DFT results

At the DFT-HSE06 level, Cl replacing Se in AgAlGeSe₄ (I-4, tetragonal) (sublattice concentration 1/20) shows a lattice parameter a of 5.893 angstrom, a length of lattice vector c of 10.52 angstrom, an average distance from the impurity site to the 3 nearest atoms of 2.686 angstrom and a relative change in mean atomic volume of 1.522 %. According to DFT-PBEsol, a neutral W vacancy in manganese tungsten oxide (P-1, triclinic) (supercell size: 36 atoms) has a N(E) within ~0.4 eV of E_F of 0.199 states/eV per atom, an electron spin polarization in an energy window around E_F of 36.59 %, a net magnetic moment of the simulation cell (spin only) of 1.998 μB and a maximum local spin moment of 4.101 μB. According to DFT-r2SCAN, Hf₄NiSn (P4/mcc, tetragonal) has a ΔE_f of -0.3 eV per atom. At the HISS level, Ag₂BInS₄(100) surface (I-4, tetragonal) (d_slab = 13.9 Å) shows a computed lowest direct band-gap energy E_dir of 2.864 eV. At the EAM (force field) level, MgPd₈ (I4/mmm, tetragonal) shows a minimum optical phonon frequency ω_min at the Γ point (imaginary modes negative) of 89.87 cm⁻¹. At the DFT-PBEsol level, CoFe₂Pd₃ (P4/mmm, tetragonal) shows a transverse wave speed c_T in a polycrystalline solid of 2.998 km/s and a θ_D from the mean sound velocity of 423.4 K. According to HSEsol, the (110) surface of Ag2PdSnF8 (P-1) (11.2 Å film) has an E_vac − E_VBM of 7.9 eV. At the RS-DDH level, ZnC₄H₄O₄ (C2, monoclinic) shows a computed widest band gap in the vicinity of the Fermi level of 9.277 eV and a computed energy separation between the highest filled and lowest empty states of 9.277 eV. At the DFT-r2SCAN level, Rh replacing Co in cobalt distannide (I4/mcm, tetragonal) (sublattice concentration 1/8) shows a N(E) within ~0.4 eV of E_F of 0.472 states/eV per atom. According to DFT-r2SCAN, cadmium monoxide (P6₃/m, hexagonal) has a computed electronic band gap of 0.5 eV. Experiment gives CdO (Fm-3m) a band gap of 0.8 eV. According to DFT (LDA), S replacing Se in c-sodium tetraselenophosphate (sublattice concentration 1/16) (remark: doubtful: it includes the strain energy of another functional's geometry) has a substitution energy E_sub of -0.5 eV. According to PBEsol+DMFT, the (110) surface of Ti2CrIr (Fm-3m) (6.4 Å film) has a long-time d-shell moment in the paramagnet (maximum over sites) of 3.754 μB and a largest unscreened (instantaneous) d-shell local moment of 3.951 μB. According to DFT-PBEsol, In replacing Hg in AgAlHg₂Te₄ (I-42m, tetragonal) (25% In doping) has a computed energy separation between the highest filled and lowest empty states of 0.000 eV. According to SOGGA, Bi₂CaSn₂(10-11) surface (R-3m, rhombohedral) (d_slab = 3.9 Å) has a N(E) within ~0.2 eV of E_F of 0.609 states/eV per atom. According to DFT-HSE06, Mo2Mn3Co (R-3m) has an average volume per atom of 12 Å³/atom. According to HSEsol, a neutral Sn vacancy in a sheet of PdSnSe4 (36-atom cell) has an electron affinity of 5.1 eV.